At the GGA-PBEsol level, WMoCr [P4/nmm] shows a calculated band gap of 0.00 eV. At the r2SCAN meta-GGA level, a (100) slab of tetragonal Ge$_{3}$LaPt [I4mm] (thickness t = 6.7 Å) shows a calculated band gap of 0.00 eV. According to HSE06 hybrid DFT, a film, in (100) orientation, of RuZn$_{3}$ (thickness ~7 Å, Cd replacing the outermost Zn atoms) has a calculated band gap of 0.00 eV. According to HSEsol, trigonal HfNTi [P3m1] has a calculated band gap of 0.00 eV. At the GGA-PBEsol level, a (0001) slab of rhombohedral BLa$_{2}$Pd$_{6}$ [R$\bar{3}$m] (thickness t = 15.4 Å) shows a calculated band gap of 0.00 eV. At the HISS+SOC level, monoclinic Ag$_{6}$CsRbS$_{4}$ [C2/m] shows a calculated band gap of 3.32 eV. At the HSE06 hybrid DFT level, rhombohedral B$_{6}$C$_{3}$La$_{2}$Pu [R$\bar{3}$m] (remark: not the ground state) shows a calculated band gap of 0.00 eV. According to HSE06 hybrid DFT, a (110) slab of tetragonal MoZr$_{5}$ [P4/mmm] (thickness t = 4.7 Å) has a calculated band gap of 0.00 eV. According to HSE06 hybrid DFT, Sr2YCu3O6 [P4/mmm] has a calculated band gap of 0.00 eV. At the HSE06 hybrid DFT level, monoclinic Br$_{6}$Ge$_{2}$Pb [C2/m] shows a calculated band gap of 2.99 eV. At the HSE12 level, a (11$\bar{2}$0) slab of hexagonal AsSc$_{2}$Te [P6$_{3}$/mmc] (thickness t = 7.8 Å) shows a calculated band gap of 0.00 eV. When Na4Se4Sn (tetragonal) is measured, the band gap is 2.17 eV (single crystal). At the HSE12 level, tetragonal Na$_{4}$Se$_{4}$Sn [P$\bar{4}$2$_{1}$c] shows a calculated band gap of 2.80 eV. According to HSE06 hybrid DFT, a (010) slab of monoclinic NNi$_{2}$Sn$_{2}$Sr$_{2}$ [C2/m] (thickness t = 10.4 Å) has a calculated band gap of 0.00 eV. According to HISS, cubic BaGePd [P2$_{1}$3] has a calculated band gap of 0.00 eV. According to GW (G₀W₀@r2SCAN), orthorhombic Ca$_{2}$O$_{4}$Pt [Pbam] has a calculated band gap of 2.83 eV. According to SOGGA, tetragonal MgTiZr$_{2}$ [P4/mmm] has a calculated band gap of 0.00 eV. At the r2SCAN meta-GGA level, cubic AlMn [Pm$\bar{3}$m] shows a calculated band gap of 0.00 eV. According to HSE06 hybrid DFT, tetragonal BiIn$_{2}$Sb [P$\bar{4}$m2] has a calculated band gap of 0.00 eV. At the N12-SX level, a two-dimensional (2D) nanosheet of monoclinic BrCoTe [C2/m] (3-layer) shows a calculated band gap of 1.58 eV. According to DFT-LDA, a (110) slab of orthorhombic FeNTi$_{3}$ [Cmcm] (thickness t = 8.6 Å) has a calculated band gap of 0.00 eV. At the HSE06 hybrid DFT level, K2PdCd2Cl8 [C2/m] shows a calculated band gap of 3.44 eV. According to r2SCAN+rVV10, a (010) slab of monoclinic O$_{5}$Sc$_{2}$Sr$_{2}$ [C2/m] (thickness t = 6.2 Å) has a calculated band gap of 3.25 eV. In experiments on bulk O6Sr2TaY (P21/c), the band gap is 4.7 eV (powder, diffuse reflectance). According to HSE06 hybrid DFT, a (010) slab of double perovskite O$_{6}$Sr$_{2}$TaY (thickness t = 8.8 Å) has a calculated band gap of 4.84 eV. At the HISS level, a (100) slab of tetragonal Ir$_{5}$Rh$_{4}$ [I4/mmm] (thickness t = 12.1 Å) shows a calculated band gap of 0.00 eV.